Crystal & Space group & Case & Method & Remark & Result & experiment \\
\hline
LaTaN2O & Fmmm & - & MACE-MPA-0 (machine-learned potential) & - & average volume per atom 13.3 A^3/atom & - \\
Hf1 P2 S6 & Fdd2 & -1% (001) biaxial strain & TPSS & - & direction-averaged hole mass m$_{h}$ (harmonic mean) 1.599 m_0 & - \\
Mo1 Te4 W1 & P$\bar{6}$m2 & - & PBE+rVV10L & - & CBM effective mass 0.45 m_0 & - \\
SnSi2Ge3 & Imm2 & - & DFT-LDA & - & compression modulus 74 GPa & - \\
WCrO6 & P4mm & - & PET-OMAD-S (machine-learned potential) & without LO-TO splitting & highest phonon wavenumber at q = 0 (without LO–TO splitting) 1033 cm-1 & - \\
Cd2SeTe & R3m & -2.4% biaxial strain in the (0001) plane & DFT (PBEsol) & - & average volume per atom 30.3 A^3/atom & - \\
diindium monoxide & Pn$\bar{3}$m & - & PET-OMAD-S (machine-learned potential) & - & average volume per atom 21.4 A^3/atom & - \\
MoSeTe & - & sheet & DFT-LDA & - & average in-plane Young's modulus of the sheet 101.2 N/m & - \\
zinc telluride & - & -1.5% equibiaxial strain in (001), other strain components zero & PBE+D3 & - & elastic strain energy 4.517 meV/atom; mean biaxial stress (tension positive) -1.730 GPa & - \\
D0a NbNi$_{3}$ & - & - & SCAN & - & D(E) averaged from about 0.2 eV below to about 0.2 eV above E$_{F}$ 0.612 states/eV per atom & - \\
In1 O3 Sc1 & R3c & -1% (10$\bar{1}$0) biaxial strain & r2SCAN meta-GGA & - & elastic strain energy 2.075 meV/atom; mean biaxial stress (tension positive) -2.729 GPa & - \\
Ge1 O4 Si1 & C222$_{1}$ & - & HSE06 hybrid DFT & - & computed bandgap 6.32 eV & - \\
PbFCl-type barium hydride chloride & - & - & DFT (PBE) & - & lowest optical-branch frequency at the BZ center (negative for an imaginary mode) 74.60 cm-1; average ε$_{∞}$ 3.564; directionally averaged long-wavelength refractive index 1.888; birefringence n$_{∥}$ − n$_{⊥}$ relative to the optic axis -0.017 & - \\
Cd3F2Br2Cl2 & Fmmm & -1% uniaxial strain along [001] & DFT (PBE) & - & lattice constant a 8.627 Å; unit-cell edge length b 10.84 Å; c-axis length 11.47 Å; ρ 3.753 g cm⁻³; mean nearest-neighbour distance 2.407 Å; shortest F–neighbor distance in the first coordination shell 2.157 Å & - \\
Ag4 Cu1 In1 Sn2 & Pm & -1% (010) biaxial strain & r2SCAN meta-GGA & - & lattice constant a 5.772 Å; unit-cell edge length b 4.602 Å; c-axis length 5.819 Å; ρ 9.103 g cm⁻³; mean nearest-neighbour distance 2.777 Å; shortest Cu–neighbor distance in the first coordination shell 2.684 Å & - \\
Hf1 Pt1 Se4 & - & sheet & DFT-LDA & - & E$_{vac}$ − E$_{VBM}$ 5.28 eV & - \\
Pb6 S5 Se1 & P$\bar{6}$m2 & - & DFT (PBEsol) & without LO-TO splitting & highest phonon wavenumber at q = 0 (without LO–TO splitting) 229 cm-1 & - \\
C2 Si1 Sn1 & P6$_{3}$mc & uniaxially strained by -1.5% along [0001], zero transverse strain & B3LYP & - & computed bandgap 2.61 eV & - \\
Ta1 Ti1 & Cmmm & uniaxial strain ε = +3% along [100] & DFT (PBE) & - & computed bandgap 0.00 eV & - \\
MgGe2WO5 & P3m1 & - & HSEsol & - & computed bandgap 0.00 eV & - \\
Cs2KVF6 & R-3m & - & PBE+U & - & maximum spin magnetic moment on a single atom 1.890 μB & - \\
Au3Bi2PS6 & P-3m1 & - & DFT (PBE) & - & ρ 8.287 g cm⁻³; mean nearest-neighbour distance 2.712 Å; lattice constant a 3.914 Å; c-axis length 18.61 Å; mean distance between the gold site and the 6 closest atoms 2.716 Å & - \\
Ba1 Hf2 O6 Sr1 & Amm2 & -1% (001) biaxial strain & DFT-LDA & - & CBM effective mass 0.44 m_0 & - \\
white tin (elemental tin) & - & - & PET-MAD-S 1.6 (machine-learned potential) & - & average volume per atom 27.6 A^3/atom & volume = 27.05 Å³/atom (diffraction) \\